First-principles data

Compound  Symmetry  Case  observed  Theory  Result
trigonal ScGaCu₂O₄  P3̄m1, trigonal  1 + 1 superlattice  -  PET-MAD-S 1.6 (machine-learned potential)  Voigt–Reuss–Hill shear modulus 56.05 GPa; E_Hill 150.2 GPa; max. Γ phonon freq. (computed cell) 746.5 cm-1; ν_VRH 0.340; longitudinal sound speed in the polycrystalline material 6.561 km s⁻¹; speed of sound (shear waves, polycrystal) 3.231 km s⁻¹
monoclinic Mo₃SSe₄Te  Cm, monoclinic  -  -  PET-OMat-S+D3(BJ) (machine-learned potential)  Voigt–Reuss–Hill shear modulus 33.32 GPa; E_Hill 82.35 GPa; ν_VRH 0.236
monoclinic MgSiO₃  C2/m, monoclinic  -  MgSiO3 (Pnma): shear modulus = 177 GPa (Brillouin scattering); MgSiO3 (enstatite, Pbca): Debye temperature = 719 K; MgSiO3 (orthorhombic): Poisson's ratio = 0.216 (single crystal, 298 K, Hill average from single-crystal elastic constants, Brillouin scattering), transverse speed of sound = 4.864 km/s (single crystal, 298 K, Hill average from single-crystal elastic constants, Brillouin scattering); MgSiO3 (perovskite, Pnma): longitudinal speed of sound = 10.88 km/s (298 K); MgSiO3 (phase not stated): Young's modulus = 90 GPa (ceramic)  PET-OMAD-S (machine-learned potential)  Voigt–Reuss–Hill shear modulus 88.04 GPa; E_Hill 216.1 GPa; ν_VRH 0.228; longitudinal sound speed in the polycrystalline material 8.669 km s⁻¹; speed of sound (shear waves, polycrystal) 5.149 km s⁻¹; Debye temperature derived from elastic moduli 786.9 K
monoclinic Hg₄O₂TeS  Cm, monoclinic  -  -  MACE-MPA-0 (machine-learned potential)  Voigt–Reuss–Hill shear modulus 8.46 GPa; E_Hill 24.11 GPa; max. Γ phonon freq. (computed cell) 351.9 cm-1; ν_VRH 0.425; longitudinal sound speed in the polycrystalline material 2.742 km s⁻¹; speed of sound (shear waves, polycrystal) 0.989 km s⁻¹
monoclinic AsPTe₃  P2/m, monoclinic  -  -  rVV10  Voigt–Reuss–Hill shear modulus 21.95 GPa; E_Hill 55.25 GPa; max. Γ phonon freq. (computed cell) 240.2 cm-1; ν_VRH 0.259
cubic MgY₂In  Fm3̄m, cubic  -  -  PET-OMAD-S (machine-learned potential)  Voigt–Reuss–Hill shear modulus 21.02 GPa; E_Hill 55.33 GPa; elastic stiffness c11 57.20 GPa; elastic stiffness c12 46.60 GPa; elastic stiffness c44 47.62 GPa; ν_VRH 0.316
monoclinic ordered Cd₀.₅Hg₀.₅Se₀.₅Te₀.₅  Pm, monoclinic  -  -  N12  Voigt–Reuss–Hill shear modulus 14.59 GPa; E_Hill 39.21 GPa; ν_VRH 0.344; longitudinal sound speed in the polycrystalline material 3.014 km s⁻¹; speed of sound (shear waves, polycrystal) 1.471 km s⁻¹; Debye temperature derived from elastic moduli 155.0 K
Al3PAsSb  P3m1  -  -  PET-OMAD-S (machine-learned potential)  Voigt–Reuss–Hill shear modulus 31.84 GPa; E_Hill 82.00 GPa; elastic stiffness c11 108.9 GPa; elastic stiffness c12 43.36 GPa; elastic stiffness c13 36.68 GPa; elastic stiffness c33 128.4 GPa
tetragonal ordered Mg₀.₅Cd₀.₅PbSb₂  I4̄, tetragonal  -  -  SevenNet-l3i5 (machine-learned potential)  Voigt–Reuss–Hill shear modulus 6.69 GPa; E_Hill 18.67 GPa; elastic stiffness c11 36.10 GPa; elastic stiffness c12 25.36 GPa; elastic stiffness c13 26.52 GPa; elastic stiffness c33 39.15 GPa
In5P2As3  C2  -  -  GFN1-xTB (tight binding)  Voigt–Reuss–Hill shear modulus 18.34 GPa; E_Hill 49.82 GPa; ν_VRH 0.358; H_V (empirical estimate) 2.770 GPa; longitudinal sound speed in the polycrystalline material 3.988 km s⁻¹; speed of sound (shear waves, polycrystal) 1.875 km s⁻¹
tetragonal ordered In₀.₂Al₀.₈P  I4̄m2, tetragonal  -  -  MACE-MPA-0 (machine-learned potential)  Voigt–Reuss–Hill shear modulus 41.39 GPa; E_Hill 107.8 GPa; elastic stiffness c11 158.5 GPa; elastic stiffness c12 40.73 GPa; elastic stiffness c13 74.01 GPa; elastic stiffness c33 120.9 GPa
tetragonal BaSrCa₂Pt  P4/mmm, tetragonal  -  -  PET-OMat-S (machine-learned potential)  Voigt–Reuss–Hill shear modulus 12.07 GPa; E_Hill 30.66 GPa; elastic stiffness c11 47.30 GPa; elastic stiffness c12 10.79 GPa; elastic stiffness c13 9.12 GPa; elastic stiffness c33 47.32 GPa
Pd3Cd2  I4/mmm  -  -  PET-OMat-S (machine-learned potential)  Voigt–Reuss–Hill shear modulus 38.53 GPa; E_Hill 104.4 GPa; elastic stiffness c11 155.1 GPa; elastic stiffness c12 86.26 GPa; elastic stiffness c13 113.7 GPa; elastic stiffness c33 142.6 GPa
tetragonal BaRaSe₂  P4/mmm, tetragonal  1 + 1 superlattice  -  PBEsol+SOC  Voigt–Reuss–Hill shear modulus 21.21 GPa; E_Hill 53.85 GPa; ν_VRH 0.269; longitudinal sound speed in the polycrystalline material 3.380 km s⁻¹; speed of sound (shear waves, polycrystal) 1.899 km s⁻¹; Debye temperature derived from elastic moduli 189.2 K
orthorhombic WMoRhPt  Pmmm, orthorhombic  -  -  MACE-MPA-0 (machine-learned potential)  Voigt–Reuss–Hill shear modulus 159.4 GPa; E_Hill 405.5 GPa; ν_VRH 0.272; longitudinal sound speed in the polycrystalline material 5.675 km s⁻¹; speed of sound (shear waves, polycrystal) 3.177 km s⁻¹; Debye temperature derived from elastic moduli 425.1 K
MgBi4O8  P-1  -  -  MACE-MPA-0 (machine-learned potential)  Voigt–Reuss–Hill shear modulus 34.82 GPa; E_Hill 90.81 GPa; ν_VRH 0.304; longitudinal sound speed in the polycrystalline material 3.943 km s⁻¹; speed of sound (shear waves, polycrystal) 2.092 km s⁻¹; Debye temperature derived from elastic moduli 277.0 K